N12 predicts that SrPdBr6 (space group R-3) (remark: doubtful) has a static permittivity of 11.
r²SCAN predicts that TiCo3B (space group Pm-3m) (on the lattice of ZrCo3B) (remark: doubtful) has a net moment of 0.6 μB/atom.
HSE predicts that orthorhombic GaAlN2 (space group Pmm2, No. 25) has a theoretical band gap of 3.9 eV.
HSE gives trigonal HgZn7S7Se (space group P3m1, No. 156) a theoretical band gap of 1.2 eV.
HSE06+BSE gives CsZnTlH4 (space group I4mm) a binding energy of the lowest direct exciton of 0.393 eV, an energy of the lowest bright exciton of 2.703 eV and a refractive index at 589 nm with excitons of 3.003.
rSCAN gives rhombohedral LaCu (space group R-3m, No. 166) (on the lattice of SrCu) a density of states within about 0.2 eV of the Fermi level of 0.981 states/eV per atom.
CAM-B3LYP predicts that tetragonal Ba2OTe (space group P4/nmm, No. 129) (on the lattice of Sr2OTe) has a theoretical smallest direct gap of 5.102 eV. Experiment gives unstrained Ba2OTe (P4/nmm) an optical gap of 3.0 eV (approximate value).
r²SCAN gives tetragonal MnPd5P (space group P4/mmm, No. 123) a net moment of 0.7 μB/atom. As measured, it has a saturation moment per atom of 0.5714 μB (anti-CeCoIn5-type tetragonal, powder, 2 K, isothermal magnetization).
r²SCAN predicts that orthorhombic ScAl2N3 (space group Immm, No. 71) has a volume of 9 Å³/atom.
GGA-PBEsol predicts that Ga3AlN4 (space group I-42m) (-1.2% biaxial strain in the (001) plane) has a volume of 11 Å³/atom.
rVV10 predicts that rhombohedral CaS2O6 (space group R3, No. 146) has an energy of formation of -1.8 eV/atom.
PET-OMat-S (machine-learned potential) predicts that CdIrZn2 (space group I-4m2) has a lowest optical phonon at the zone centre (negative if imaginary) of 68.92 cm⁻¹.
HSE gives trigonal InAl3SbAs3 (space group P3m1, No. 156) an energy of formation of -0.4 eV/atom.
r²SCAN predicts that CaCdZn2S4 (space group Amm2) (+0.75% uniaxial strain along [100]) has an energy relative to the unstrained cell of 0.256 meV/atom and a uniaxial stress, positive in tension of 0.459 GPa.
GGA-PBEsol gives K2ZnCl4 (space group I4/mmm) an energy of formation of -1.6 eV/atom.
PET-OMat-S (machine-learned potential) gives tetragonal LaRhAs (space group I4_1md, No. 109) (-1.5% biaxial strain in the (001) plane) (remark: without LO-TO splitting) a top optical phonon of 226 cm-1.
HSE gives monoclinic Fr2Ag3Cl5 (space group C2/m, No. 12) a mean distance from the Ag site to its first shell of neighbours of 2.825 Å.
DFT-LDA predicts that trigonal TlCdSbCl6 (space group P312, No. 149) has an energy of formation of -1.1 eV/atom.
HSE predicts that Cs2NaCdF6 (space group Fm-3m) has a volume of 18 Å³/atom.
PET-OMat-S (machine-learned potential) gives hexagonal Ti3RhAl3Sn2 (space group P-62m, No. 189) an energy of formation of -0.4 eV/atom.
r²SCAN gives rhombohedral CsZnSb (space group R3m, No. 160) a hole mass (harmonic mean over directions) of 0.117 m_e.
PET-OMat-S (machine-learned potential) predicts that tetragonal BaTi2P2 (space group I4/mmm, No. 139) has an energy of formation of -1.0 eV/atom.
HSE predicts that tetragonal Ir4RhAl5 (space group P4/m, No. 83) (remark: doubtful: it includes the strain energy of another functional's geometry) has an energy of formation of -1.2 eV/atom.
vdW-DF2 predicts that tetragonal HfZrMoRh (space group P4mm, No. 99) (remark: doubtful: it includes the strain energy of another functional's geometry) has an energy of formation of -0.5 eV/atom.
BEEF-vdW predicts that monoclinic NiPtAg2O4 (space group P2/m, No. 10) (+1.5% uniaxial strain along [010]) (remark: without LO-TO splitting) has a top optical phonon of 602 cm-1.
PET-MAD-S 1.6 (machine-learned potential) gives Mg2Pb3S3Se2 (space group R-3m) a shear modulus (Hill average) of 30.31 GPa, a Young's modulus (Hill average) of 77.54 GPa, an elastic constant C11 of 89.99 GPa, an elastic constant C12 of 37.92 GPa, an elastic constant C13 of 42.70 GPa and an elastic constant C33 of 101.3 GPa.
r2SCAN+SOC gives rhombohedral Sc4Ir2Pt (space group R-3m, No. 166) an energy of formation of -1.1 eV/atom.
DD-r2SCANH+SOC predicts that trigonal Hf2Sn3S10 (space group P-3m1, No. 164) (+1.8% shear strain between [11-20] and [0001]) has a theoretical band gap of 2.2 eV.
HSE03 predicts that TaB (space group Cmcm) (+1.5% shear strain between [100] and [010]) has a theoretical band gap of 0.0 eV. Measurements on unstrained TaB (Cmcm) find a band gap of 0 eV (a metal, no gap).
HSE predicts that CoAsS (space group Pmn21) (+1.2% shear strain between [010] and [001]) has a theoretical band gap of 0.8 eV. Experiment gives unstrained CoAsS (cobaltite, Pca21) a band gap of 0.6 eV (298 K).
HISS gives trigonal Ge3Si5C8 (space group P3m1, No. 156) a theoretical smallest direct gap of 4.380 eV.
WC gives cubic Sc4PSe3 (space group Pm-3m, No. 221) (+2% biaxial strain in the (111) plane) an energy relative to the unstrained cell of 6.678 meV/atom and a mean in-plane stress, positive in tension of 2.774 GPa.